[DFT-PBEsol] Li18Th9As16Se2 (C2/m, monoclinic), close pair (remark: doubtful): defect–defect interaction energy (negative if attractive) = 0.115 eV
[SevenNet-0+D3(BJ) (machine-learned potential)] In2Ga2SSe3 (P3m1, trigonal): G_VRH = 14.41 GPa, E_Hill = 37.78 GPa, C11 = 73.07 GPa, C12 = 29.80 GPa, C13 = 13.40 GPa, C33 = 50.64 GPa
[DFT-PBEsol] Y4SeS2 (R-3m, rhombohedral), (10-11)-oriented surface, 13.3 Å film: surface energy γ = 1.21 J/m^2
[DFT-r2SCAN] HfZrCo2Ni2Zn2 (P-4m2, tetragonal): electronic density of states near the Fermi level (within about 0.4 eV) = 0.687 states/eV per atom, energy relative to the composition-weighted average of ZrCoNiZn and HfCoNiZn in their F-43m forms = 0.445 meV/atom
[DFT-HSE06] Hf6CN5 (P2/m, monoclinic), neutral C-on-N antisite (C_N) (site 3 of 3), 24-atom cell, from the pure elements (remark: doubtful: it includes the strain energy of another functional's geometry): formation enthalpy = 1.01 eV
[DFT-PBEsol] Mg4Pd5Bi (P4/mmm, tetragonal), (110)-oriented surface, 9.1 Å film: WF = 4.15 eV
[DFT-HSE06] CsRbCaCl4 (I4mm, tetragonal): calculated electronic band gap = 6.21 eV
[HISS] BaCuAs (I41md, tetragonal): calculated largest E_g near the Fermi energy = 0.993 eV, calculated energy of the lowest unoccupied state relative to the highest occupied state = 0.993 eV
[DFT-HSE06] CaFeCoC2 (I-4m2, tetragonal): electronic density of states near the Fermi level (within about 0.4 eV) = 0.215 states/eV per atom
[DFT-PBEsol] cesium tribromocuprate(II) (I4/mmm, tetragonal), neutral Cu-site vacancy (V_Cu) (4-fold site), 30-atom cell, from the pure elements: formation enthalpy = 1.38 eV
[r2SCAN+rVV10] Cu2ZrS3 (C2/m, monoclinic), (001)-oriented surface, 19.2 Å film: CBM depth below vacuum = 4.27 eV
[DFT-r2SCAN] HfVS2Se2, Te substituting for Se (Te_Se) (next to 2 Hf and 1 V) in a sheet, 1 in 12 (remark: doubtful): WF = 5.96 eV
[GW (G₀W₀@r2SCAN)] chalcopyrite magnesium silicon arsenide: calculated largest E_g near the Fermi energy = 1.787 eV, calculated energy of the lowest unoccupied state relative to the highest occupied state = 1.787 eV [observed: band gap 1.83 eV]
[PBEsol+DMFT] SrCrF5 (C2/c, monoclinic): largest local d moment surviving at long times in the paramagnet = 2.931 μB, highest instantaneous on-site magnetic moment of the d electrons = 3.012 μB
[rMS-RPBEl] Ta4NbMo3 (Pmmm, orthorhombic), neutral Ta-site vacancy (V_Ta) (next to 6 Mo, 2 Nb and 6 Ta), 32-atom cell, from the pure elements (remark: doubtful: it includes the strain energy of another functional's geometry): formation enthalpy = 4.26 eV
[DFT-r2SCAN] Ta5Mo (C2/m, monoclinic), (100)-oriented surface, 14.7 Å film: electronic density of states near the Fermi level (within about 0.2 eV) = 0.821 states/eV per atom
[HSE12s] Ga7Al3 (C2/m, monoclinic): calculated electronic band gap = 0.00 eV
[DFT-r2SCAN] W2SeTe3, free-standing 2D crystal: cell parameter a = 3.497 Å, unit-cell edge length b = 6.051 Å, thickness between the outermost atoms = 3.671 Å
[DFT-r2SCAN] Si3Ge2Sn (Cm, monoclinic), (010)-oriented surface, 6.0 Å film, hydrogen-capped: calculated lowest direct bandgap = 1.585 eV
[DFT-PBEsol] Mn2AlGa5 (C222, orthorhombic): bulk elastic modulus = 113 GPa
[PET-OMat-S (machine-learned potential)] MgCd2Y3PtCu2 (Amm2, orthorhombic): transverse elastic wave velocity in the polycrystal = 1.892 km/s, θ_D from the mean sound velocity = 227.1 K
[v2-sregTM] Au2CuIn2Sn (P-4m2, tetragonal): electronic density of states near the Fermi level (within about 0.4 eV) = 0.370 states/eV per atom
[r2SCAN+D3(BJ)] Ca2B2SiO7 (P-421m), Bi substituting for Ca, 1 in 8: total magnetic moment per cell = 1 μB, highest spin moment of any atom = 0.213 μB
[DFT-PBEsol] ThRh4B4 (#137), Ba at the Th position, 1/4 substitution: energy of substitution = 2.79 eV
[SCAN+rVV10] Ta6Nb (R-3), (10-11) surface, 8.2 Å film: electronic density of states near the Fermi level (within about 0.2 eV) = 1.232 states/eV per atom
[DFT-HSE06] BiGaO3 (Pmc21, orthorhombic), (010)-oriented surface, 17.6 Å film: mean distance to the closest neighbouring atom = 1.950 Å, height difference between the highest and lowest nuclei in the film = 16.35 Å, min. internuclear distance = 1.822 Å
[r2SCAN+rVV10] HfSnS4 (C2/c, monoclinic), free-standing 2D crystal, 1 layer: electron effective mass m* = 0.47 m₀
[CAM-B3LYP] InAlAsSb (P3m1, trigonal), neutral Al-on-Sb antisite (Al_Sb), 36-atom cell (remark: doubtful): calculated largest E_g near the Fermi energy = 2.568 eV, calculated energy of the lowest unoccupied state relative to the highest occupied state = 2.568 eV, total magnetic moment per cell = 0.000 μB
[r2SCAN+rVV10] Co8Sn (I4/mmm, tetragonal), (100)-oriented surface, 11.3 Å film: net magnetization = 1.64 μ_B/atom
[DFT-r2SCAN] Ba4SeTe3 (Cmmm): hole effective mass (harmonic mean over directions) = 0.457 m₀, G_VRH = 18.98 GPa, E_Hill = 47.63 GPa, Hill-averaged Poisson ratio = 0.255, longitudinal sound speed in the polycrystalline material = 3.405 km/s, transverse elastic wave velocity in the polycrystal = 1.953 km/s
[rVV10+SOC] orthorhombic copper metagermanate (Pmma, orthorhombic), free-standing 2D crystal, 1 layer (remark: not the ground state; doubtful: the run may have ended in a false, metastable or unconverged electronic or spin state): net magnetization = 0.00 μ_B/atom
[rVV10] Zr2SSe2Te (Cm, monoclinic), free-standing 2D crystal, 2 layers: electronic density of states near the Fermi level (within about 0.2 eV) = 0.127 states/eV per atom